Simulation summary

- Mg4NCl5 (C2/c, #15): r2SCAN+U atomic volume 18.6 Å³ per atom
- MoCrK6O7F4 (P3m1, #156): r²SCAN atomic volume 17.6 Å³ per atom
- ordered MnAs0.5P0.5 (Pmmn, #59): r²SCAN atomic volume 15.9 Å³ per atom
- CoKO2 (I-42d, #122): r²SCAN atomic volume 14.6 Å³ per atom; vs experiment: CoKO2 (P4/nmm): volume = 14.36 Å³/atom (diffraction)
- Fe2CsAsSe (I4mm, #107): r²SCAN atomic volume 24.6 Å³ per atom
- tetragonal strontium hafnium oxide: r²SCAN atomic volume 13.7 Å³ per atom
- Co2O5P (I4_1/amd, #141): r²SCAN atomic volume 10.7 Å³ per atom
- rock salt lithium fluoride: r²SCAN atomic volume 7.9 Å³ per atom; vs experiment: volume = 8.17 Å³/atom (diffraction)
- Mn4Os2TlTe2 (I4/mmm): r²SCAN atomic volume 20.3 Å³ per atom
- Co2NiMg2Se5 (P-4m2, #115): r²SCAN atomic volume 23.3 Å³ per atom
- Mn7Co6Al7 (P4/mmm): r²SCAN atomic volume 12.3 Å³ per atom
- alpha-yttrium sulfofluoride: r²SCAN atomic volume 16.2 Å³ per atom; vs experiment: YSF (P63/mmc): volume = 19.75 Å³/atom (diffraction)
- Cr2MnCl6 (P4_2/mmc, #131): r2SCAN+U atomic volume 29.6 Å³ per atom
- GaMn2Y2Si (P4mm, #99): GGA-PBE atomic volume 19.4 Å³ per atom
- Cs2RbMoO3F3 (R3m): r²SCAN atomic volume 20.0 Å³ per atom
- hexagonal CoMnSi: r²SCAN atomic volume 11.6 Å³ per atom; vs experiment: CoMnSi (Pnma): volume = 12.27 Å³/atom (diffraction)
- CrNiO3 (R32, #155): r2SCAN+U atomic volume 9.5 Å³ per atom
- Mn4Ru2PbTe2 (I4/mmm): r²SCAN atomic volume 20.0 Å³ per atom
- AlBeMn2 (Fm-3m, #225): r²SCAN atomic volume 12.4 Å³ per atom
- SnNiMn (Cmcm, #63): r²SCAN atomic volume 15.3 Å³ per atom
- MnCuCl4 (I-4m2, #119): r2SCAN+U atomic volume 22.3 Å³ per atom
- Fe4Pb2Ba3O11 (I4/mmm, #139): r²SCAN atomic volume 15.4 Å³ per atom
- wurtzite lithium bromide: r²SCAN atomic volume 25.0 Å³ per atom; vs experiment: LiBr (Fm-3m): volume = 20.81 Å³/atom (diffraction)
- SnGaNiMn6 (P3m1, #156): r²SCAN atomic volume 14.7 Å³ per atom
- SnZnNiMn6 (P3m1, #156): r²SCAN atomic volume 14.7 Å³ per atom
- ZnNdPO (R-3m, #166): r²SCAN atomic volume 17.8 Å³ per atom
- cubic perovskite FeBaO3: r²SCAN atomic volume 12.2 Å³ per atom; vs experiment: FeBaO3 (R3m): volume = 13.08 Å³/atom (293 K, diffraction)